Calculated properties

crystal, symmetry, case, method, remark, cell volume per atom [Å3/atom], measured
Br1 Cl5 In2 Mg2, No. 139, -, GAM, -, 27, -
Ge1 Ti1, No. 11, -, DFT-LDA, -, 15, -
Au1 In1, No. 141, -, MS0, -, 20, -
bcc SF6, -, -, rVV10, doubtful: two programs disagree under rVV10, 14, SF6 (C2/m): volume 12.64 Å³/atom (diffraction)
HfNbIn, I4mm, -, PET-OMat-S (machine-learned potential), -, 21, -
Ta2NbGe2, P4/mbm, -, r2SCAN meta-GGA, -, 17, -
Ag2 Ge1 Ni1 S4, No. 82, -, vdW-DF2, -, 24, -
Al1 Ga1 S2 Se1, No. 8, -0.5% (100) biaxial strain, DFT-LDA, -, 21, -
Cu3 S4 Sb1, No. 215, under uniaxial strain of +2.4% in the [111] direction, HSE06 hybrid DFT, -, 20, unstrained Cu3 S4 Sb1 (I-42m): volume 19.55 Å³/atom (diffraction)
Fe2AlB2, Cmmm, -, OFR2, -, 9, volume 9.28 Å³/atom (diffraction)
Ge1 Pd1 Si1 Ta1, No. 31, -, PET-MAD-S 1.6 (machine-learned potential), -, 16, -
LaFeF6, Fm-3m, -0.8% biaxial strain in the (110) plane, DFT (PBEsol), -, 19, -
Al3 Ca3 Ge2 Zn1, No. 189, -, AM05, -, 20, -
CaMnC2O6, R-3, -, DFT (PBEsol), -, 11, -
MgCd2Zn2Te5, I-4m2, -, r2SCAN meta-GGA, -, 32, -
CsKBiF6, P3m1, -, HSE06 hybrid DFT, -, 20, -
As1 P6 Sb1, No. 146, -, r2SCAN+D4, -, 22, -
Ag1 Ga1 Mg1 S3, No. 8, -, r2SCAN+D3(BJ), -, 22, -
Ag2 Ge1 Hg1 S4, No. 121, -1% (001) biaxial strain, DFT (PBEsol), -, 22, -
Au1 Cu1 Rb2 Te2, No. 12, -, r2SCAN meta-GGA, -, 39, -
F1 H2 K3, No. 139, -, MS0, -, 21, -
MnP-type PdSi, -, -, TM, -, 14, volume 14.51 Å³/atom (diffraction)
ordered Ga0.875Al0.125S, No. 156, -, HSE06+D3(BJ), -, 21, -
Ga1 Ni1 Zn1, No. 74, -, DFT (PBEsol), -, 15, -